Task: estimate the DFT-PBEsol result for ordered IrGa0.5Al0.5 [#123].
Answer: cell volume per atom 13.6 Å3/atom

Task: estimate the DFT-r2SCAN result for Mn7Ni8Be [#221].
Answer: cell volume per atom 12.0 Å3/atom

Q: What does DFT-r2SCAN give for Bi2GeO5 [#36]?
A: The cell volume per atom is 14.7 Å3/atom.
When it is measured, the volume is 14.46 Å³/atom (diffraction).

Q: What does DFT-r2SCAN give for LuScO3 [#161]?
A: The cell volume per atom is 12.5 Å3/atom.

Q: What does DFT-r2SCAN give for Ca2PbTiO6 [#146]?
A: The cell volume per atom is 13.2 Å3/atom.

Task: estimate the DFT-r2SCAN result for DyNi2Si2 [I4/mmm].
Answer: cell volume per atom 14.7 Å3/atom

Task: estimate the DFT-r2SCAN result for NaMnAs [P4/nmm].
Answer: cell volume per atom 20.4 Å3/atom
Measurements on NaMnAs (P4/nmm) find a volume of 20.87 Å³/atom (diffraction).

Q: What does DFT-r2SCAN give for Ti2NbC3 [#62]?
A: The cell volume per atom is 10.5 Å3/atom.